First-principles data

Formula; Symmetry; System; Functional; Remark; Total (electronic + ionic) dielectric constant; expt.
tetragonal BeHgS2; I-42d, tetragonal; -; DFT-r2SCAN; -; 14.9; -
CsScO2; R-3m; -; DFT-PBEsol; -; 26.0; -
rhombohedral AgNa2YCl6; R3, rhombohedral; -; DFT-r2SCAN; -; 7.2; -
tetragonal Rb4SSe; P4/mmm, tetragonal; under biaxial strain of -1% in the (001) plane; DFT-PBEsol; -; 6.1; -
rhombohedral SrPb3S4; R-3m, rhombohedral; uniaxial [1-100] strain of +1%; DFT-PBEsol; doubtful; 64.0; -
tetragonal K4H3F; I4/mmm, tetragonal; 6 GPa; r2SCAN+D3(BJ); -; 4.9; -
tetragonal AlInO2; I4mm, tetragonal; -; r2SCAN+D4; -; 9.2; -
Na4Zr2Se3S3; Cm; -; DFT-PBEsol; doubtful; 22.9; -
Rb2H2SSe; Pm; -; DFT-r2SCAN; -; 5.8; -
orthorhombic Ca2MgAsSb; Cmc21, orthorhombic; 6 GPa; DFT-PBEsol; doubtful; 16.7; -
rhombohedral LuBiO3; R3c, rhombohedral; -; DFT-PBEsol; -; 41.3; -
tetragonal SbAlO2S; P4mm, tetragonal; -; DFT-PBEsol; -; 174.7; -
Hf2ZrTiO8; Cmm2; -; DFT-r2SCAN; -; 60.9; -
monoclinic CdZn5SSe5; Pm, monoclinic; at the lattice parameters of MgZn5SSe5; DFT-r2SCAN; -; 9.3; -
tetragonal KNaCdTe2; I-4m2, tetragonal; -; DFT-r2SCAN; -; 15.8; -
tetragonal BeCu2Cl4; I-42m, tetragonal; -; DFT-r2SCAN; -; 5.5; -
orthorhombic CdP2; -; -; DFT-r2SCAN; -; 10.6; -
wurtzite GaP; -; 0.5 GPa; PBEsol+D4; -; 12.0; GaP (F-43m) at ambient pressure: static permittivity = 10.75 (low temperature)
hexagonal ZnS; P63mc, hexagonal; -; DFT-PBEsol; -; 9.0; ZnS (F-43m): static permittivity = 8.32 (experimental value quoted from earlier work)
tetragonal KLiCdTe2; I-4m2, tetragonal; -; DFT-PBEsol; -; 13.3; -
trigonal RbLiGeF6; P312, trigonal; -; DFT-PBEsol; -; 5.2; -
monoclinic MgHg2BeZn2S6; Cm, monoclinic; -; DFT-r2SCAN; -; 10.9; -
brownmillerite-type Sr2In2O5; -; -; DFT-r2SCAN; -; 12.9; -
monoclinic MgPb2SnS4; C2/m, monoclinic; -; DFT-PBEsol; doubtful; 74.2; -
BeMgCd2Te4; P-42m; +1.6% biaxial strain in the (001) plane; DFT-PBEsol; -; 10.4; -
hexagonal RbIBr2; P63/mmc, hexagonal; -; DFT-PBEsol; -; 5.6; -
tetragonal Na2InGaS4; I-4, tetragonal; at the lattice parameters of Na2InGaSe4; DFT-PBEsol; -; 11.3; -
triclinic RbPCl3F; P1, triclinic; -; DFT-r2SCAN; -; 20.1; -
orthorhombic LiAgS; Cmme, orthorhombic; -; r2SCAN+D3(BJ)-ATM; -; 8.5; -
tetragonal LiCuInAlTe4; I-4, tetragonal; +3% [110] uniaxial strain, lateral dimensions fixed; DFT-PBEsol; doubtful; 11.6; -
tetragonal CsNaOsO4; I-4, tetragonal; under biaxial strain of -1.5% in the (100) plane; DFT-PBEsol; -; 4.8; -
Al7GaC2O8; Cm; -; DFT-PBEsol; -; 6.5; -